Q: What does r2SCAN give for Cs2Hg3Ti2S8 (space group P-1)?
A: The cell volume per atom is 29 A^3/atom.

Q: What does PBEsol give for CaBiBS4 (space group C2/m) (remark: doubtful)?
A: The average electron effective mass is 0.41 m_0.

Q: What does HSE06 give for Cs2NaIrO6 (space group Fm-3m)?
A: The enthalpy of formation is -0.8 eV atom⁻¹.

Task: estimate the LAK result for wurtzite ZnO.
Answer: computed lowest direct bandgap 1.459 eV
Experiment gives it a band gap of 3.4 eV (298 K).

Task: estimate the HSE06 result for orthorhombic CrB.
Answer: electronic density of states near the Fermi level (within about 0.2 eV) 0.414 states/eV per atom and mean Fermi velocity ⟨v_F⟩ 4.893 10⁵ m/s

Q: What does r2SCAN give for VP2 (space group C2/m) (+1.6% uniaxial strain along [001], other dimensions held)?
A: The mean nearest-neighbour distance is 2.377 Å, the shortest bond length from V to its first coordination sphere is 2.428 Å and the longest V–X distance (X = first-shell neighbor) is 3.112 Å.

Task: estimate the PBEsol+D3(BJ)+U result for Mg2CdZnO4 (space group I-42m).
Answer: cell volume per atom 12 A^3/atom

Task: estimate the PBEsol result for Na2AgInSe2 (space group P-6m2).
Answer: frequency of the lowest Γ-point optical mode (negative values denote imaginary frequencies) -47.44 cm-1

Task: estimate the PBEsol result for TlFeS2 (space group C2/m) (remark: not the ground state; doubtful).
Answer: cell volume per atom 21 A^3/atom
Experiment gives it a volume of 23.69 Å³/atom (diffraction).

Task: estimate the PET-OMat-S (machine-learned potential) result for Fe5Li (space group P4/mmm).
Answer: enthalpy of formation 0.2 eV atom⁻¹

Task: estimate the r2SCAN+D4 result for SrCa2Ga4 (space group Immm) (+1.2% biaxial strain in the (001) plane).
Answer: electronic density of states near the Fermi level (within about 0.2 eV) 0.548 states/eV per atom, total energy per atom referenced to zero strain 2.202 meV per atom and average of the two in-plane principal stresses (tension taken as positive) 0.979 GPa

Task: estimate the HSE12 result for MgIn2ZrN4 (space group I-42m).
Answer: Debye temperature derived from elastic moduli 425.6 K

Task: estimate the HLE16 result for Al3AsSb2 (space group I-4m2) (-3.6% biaxial strain in the (001) plane, other dimensions held).
Answer: computed energy gap 1.6 eV

Q: What does sX-LDA give for Hg3Cd5S5Se3 (space group P3m1) (on the lattice of Hg3Zn5S5Se3)?
A: The computed energy gap is 0.8 eV.

Q: What does RS-DDH give for rhombohedral BaTiO3 (space group R3m) (+1% biaxial strain in the (10-10) plane)?
A: The computed energy gap is 3.9 eV.
Experiment gives unstrained BaTiO3 (P4mm) a band gap of 3.1 eV (powder, diffuse reflectance).

Q: What does r2SCAN+D3(BJ) give for GeGaAsTe (space group P3m1)?
A: The computed lowest direct bandgap is 0.355 eV.

Q: What does PET-OMat-S (machine-learned potential) give for Sn2V2CGe3 (space group Pmm2) (on the lattice of Sn2Si2CGe3)?
A: The frequency of the lowest Γ-point optical mode (negative values denote imaginary frequencies) is -27.40 cm-1.

Q: What does r2SCAN+rVV10 give for Co5SbTe2 (space group I4/mmm)?
A: The cell volume per atom is 17 A^3/atom.

Task: estimate the LDA result for Ca6ZrSe8 (space group Fm-3m).
Answer: computed lowest direct bandgap 1.557 eV

Task: estimate the r2SCAN result for Mg2AlGa3O8 (space group R-3m) (+1.5% shear strain between [11-20] and [1-100]).
Answer: frequency of the lowest Γ-point optical mode (negative values denote imaginary frequencies) 138.6 cm-1, mean clamped-ion dielectric constant 3.300 and zero-frequency electronic refractive index (directional average) 1.817

Q: What does PBEsol give for Mg2CdZnS4 (space group I-42m)?
A: The second-order elastic constant C13 is 54.86 GPa, the second-order elastic constant C33 is 76.71 GPa, the second-order elastic constant C44 is 30.02 GPa, the polycrystalline Poisson's ratio ν (Hill average) is 0.351, the polycrystalline longitudinal sound velocity is 5.234 km/s and the shear sound speed (polycrystalline) is 2.508 km/s.

Task: estimate the rVV10 result for Pd3TeS3Se2 (space group Cm).
Answer: electronic density of states near the Fermi level (within about 0.2 eV) 0.428 states/eV per atom, G_VRH 25.91 GPa, Hill-averaged Young's modulus 68.41 GPa and polycrystalline Poisson's ratio ν (Hill average) 0.320

Q: What does PBEsol+D3(BJ) give for RbLi2Bi (space group R-3m)?
A: The cell volume per atom is 28 A^3/atom.

Task: estimate the r2SCAN+SOC result for Hf4AuGaN2 (space group P-6m2).
Answer: electronic density of states near the Fermi level (within about 0.2 eV) 0.316 states/eV per atom

Task: estimate the r2SCAN+D3(BJ) result for CsLiSnBr4Cl2 (space group C2) (remark: doubtful).
Answer: harmonic average of the effective mass of holes over crystal directions 3.545 m_0

Q: What does HSEsol give for FeGaSi (space group F-43m) (on the lattice of FeGaGe) (remark: doubtful: the cells may be in different spin or electronic states, so their differences needn't come from the stated change)?
A: The total magnetic moment per atom is 0.7 μB/atom.

Task: estimate the SCAN result for HfSi2GeO8 (space group Cmm2) (at 4.5 GPa).
Answer: computed lowest direct bandgap 3.429 eV

Q: What does HSE06 give for Sn2GaO (space group R3m)?
A: The electronic density of states near the Fermi level (within about 0.2 eV) is 0.368 states/eV per atom and the mean Fermi velocity ⟨v_F⟩ is 8.495 10⁵ m/s.

Q: What does HSE06+D3 give for XeCl2 (space group I4/mmm) (remark: doubtful: two programs disagree under rVV10)?
A: The computed lowest direct bandgap is 4.746 eV.

Q: What does PBEsol give for Cs2KRbTe2 (space group P-4m2)?
A: The ε(0) is 6.

Q: What does Stillinger-Weber (force field) give for Hg7Se6Te (space group R3m) (at 2 GPa) (remark: without LO-TO splitting)?
A: The highest Γ-point phonon frequency is 222 cm-1.

Task: estimate the SevenNet-0 (machine-learned potential) result for K4SiGeSb4 (space group I222).
Answer: cell volume per atom 38 A^3/atom